DFT results

According to PET-MAD-S 1.6 (machine-learned potential), alpha-LiAlO₂ (space group R3̄m, no. 166) ((112̄0) biaxial strain, ε = -0.5%) has an E_strained − E_unstrained of 0.450 meV atom⁻¹ and an avg. in-plane stress (+ = tension) of -1.846 GPa.
At the GGA-PBEsol level, TaNbC₂ (space group R3̄m, no. 166) shows a V/N of 11.0 Å³/atom.
According to GGA-PBEsol, a nanosheet of MgI₂ has a minimum optical phonon frequency ω_min at the Γ point (imaginary modes negative) of 62.53 cm-1.
According to r²SCAN, La2LuAlO6 (space group C2/m) (-1.2% uniaxial strain along [010]) has a computed minimum direct energy gap of 4.412 eV.
According to GGA-PBE, Na₂HgO₂ (space group I4/mmm, no. 139) ((001) biaxial strain, ε = +2.4%) (remark: without LO-TO splitting) has a highest-frequency Γ mode without LO–TO splitting of 603 cm-1.
At the SevenNet-l3i5 (machine-learned potential) level, MgCdInGa₃O₈ (space group R3m, no. 160) shows a K_0 of 150 GPa.
Measurements on ZnO (P63mc) find a highest zone-centre phonon of 552 cm⁻¹ (the silent B1 mode, at 10 K, by inelastic neutron scattering, on a single crystal). According to LDA, B1 ZnO (remark: without LO-TO splitting) has a highest-frequency Γ mode without LO–TO splitting of 252 cm-1.
According to r²SCAN+D3(BJ), Be4I5Br3 (space group P1) (-1% biaxial strain in the (001) plane) has a directional harmonic mean hole mass ⟨1/m_h*⟩⁻¹ of 2.682 m_0, an E_strained − E_unstrained of 0.383 meV atom⁻¹ and an avg. in-plane stress (+ = tension) of -0.171 GPa.
According to PET-OMat-S (machine-learned potential), Mg₂CdZn₅Se₈ (space group R3m, no. 160) has an enthalpy of formation of -0.82 eV per atom.
According to r²SCAN, Pd₃Al₇ (space group Im3̄m, no. 229) has an enthalpy of formation of -0.56 eV per atom.
At the Stillinger-Weber (force field) level, ZnCd₂Hg₃S₃Te₃ (space group Cm, no. 8) (+1% equibiaxial strain in (001), other strain components zero) shows an E_strained − E_unstrained of 2.409 meV atom⁻¹ and an avg. in-plane stress (+ = tension) of 1.339 GPa.
According to GFN1-xTB (tight binding), GaAl₃P₂As₂ (space group Pm, no. 6) ((001) biaxial strain, ε = -1%) has a V/N of 21.5 Å³/atom.